PBEsol predicts that tetragonal ditantalum nitride (Ta2N) in I41/amd has an average volume per atom of 13.0 Å3/atom. PBEsol gives cubic SnHfCaBaO6 in F-43m an average volume per atom of 13.7 Å3/atom. PBEsol+U gives trigonal MgPbS2 in P3m1 an average volume per atom of 27.7 Å3/atom. r2SCAN gives orthorhombic tantalum pentoxide (Ta2O5) in Cmmm an average volume per atom of 13.8 Å3/atom. Experiment gives Ta2O5 (Pmmm) a volume of 12.73 Å³/atom (diffraction). PBEsol gives monoclinic PdSeS in P21/c (remark: doubtful) an average volume per atom of 20.1 Å3/atom. PBEsol gives monoclinic MoWZr2N4 in Cm ((001) biaxial strain, ε = +1%) an average volume per atom of 11.1 Å3/atom. PET-OMAD-S (machine-learned potential) predicts that cubic Cd4Te3Se in P-43m ((111) biaxial strain, ε = +1.5%) has an average volume per atom of 33.2 Å3/atom. WC predicts that Pb3ZrHf2O9 in Pmm2 has an average volume per atom of 14.2 Å3/atom. PBE+U predicts that TiSiO4 in Cmmm has an average volume per atom of 9.5 Å3/atom. PBEsol gives monoclinic ZrGe3Si2N8 in C2 ((001) biaxial strain, ε = +1.5%) an average volume per atom of 11.4 Å3/atom. PBE gives CdMnO2 in R-3m (at 10 GPa) an average volume per atom of 11.6 Å3/atom. LDA gives hexagonal ReSnSe4 in P-6m2 ((0001) biaxial strain, ε = +1.6%) an average volume per atom of 21.8 Å3/atom. SevenNet-l3i5 (machine-learned potential) gives HgZnSeTe in R3m an average volume per atom of 30.2 Å3/atom. PET-OMat-S (machine-learned potential) predicts that monoclinic Sn4Ni3Co3S4 in Cm ((001) biaxial strain, ε = -1.6%) has an average volume per atom of 15.9 Å3/atom. PBEsol gives tetragonal CdBaAsF in P4/nmm an average volume per atom of 22.6 Å3/atom. SevenNet-l3i5 (machine-learned potential) predicts that orthorhombic NiPtSi2 in Pmc21 has an average volume per atom of 13.7 Å3/atom. PBEsol predicts that hexagonal ScGaN2 in P-6m2 has an average volume per atom of 12.1 Å3/atom. LDA gives Y2Ga2AlInN6 in P1 (+0.75% uniaxial strain along [001]) an average volume per atom of 13.3 Å3/atom. PET-OMat-S (machine-learned potential) gives monoclinic CrNbP8 in C2 an average volume per atom of 16.2 Å3/atom. SevenNet-l3i5 (machine-learned potential) gives orthorhombic InSbTeSe in Ima2 an average volume per atom of 29.9 Å3/atom. PBE predicts that BaPbTi2O6 in P4/mmm has an average volume per atom of 12.8 Å3/atom. PET-OMat-S (machine-learned potential) gives monoclinic Pd2TeSe3 in P21 (-0.5% [001] uniaxial strain) an average volume per atom of 21.8 Å3/atom. PBEsol predicts that D022 Pd3V in I4/mmm ((001) biaxial strain, ε = +2.4%) has an average volume per atom of 14.3 Å3/atom. In experiments on unstrained Pd3V (I4/mmm), the volume is 14.34 Å³/atom (diffraction). PBE gives Ag2Cu2OS in Cmm2 (-2% uniaxial strain along [100]) an average volume per atom of 19.1 Å3/atom. PBE gives trigonal SnSi7C8 in P3m1 (+1.5% [11-20] uniaxial strain) an average volume per atom of 11.3 Å3/atom. GFN1-xTB (tight binding) predicts that orthorhombic NiCo3Si8 in Pmmm ((001) biaxial strain, ε = +3%) has an average volume per atom of 14.2 Å3/atom. GFN1-xTB (tight binding) gives tetragonal In2PAs in P-4m2 an average volume per atom of 27.2 Å3/atom. MACE-MPA-0 (machine-learned potential) gives trigonal InBNAs in P3m1 an average volume per atom of 15.6 Å3/atom. PBE predicts that cubic Co4SmSb12 in Im-3 has an average volume per atom of 22.9 Å3/atom. CHGNet 0.3.0+D3(BJ) (machine-learned potential) gives 4H-gallium selenide ((0001) biaxial strain, ε = -1.2%) an average volume per atom of 23.5 Å3/atom. Measurements on unstrained GaSe (P63mc) find a volume of 24.41 Å³/atom (diffraction). SevenNet-l3i5 (machine-learned potential) predicts that hexagonal Cu6PtRh in P-6m2 ((10-10) biaxial strain, ε = -2%) has an average volume per atom of 12.5 Å3/atom. r²SCAN+rVV10 predicts that Na3PaF8 in I4/mmm has an average volume per atom of 13.0 Å3/atom. Experiment gives it a volume of 13.79 Å³/atom (diffraction).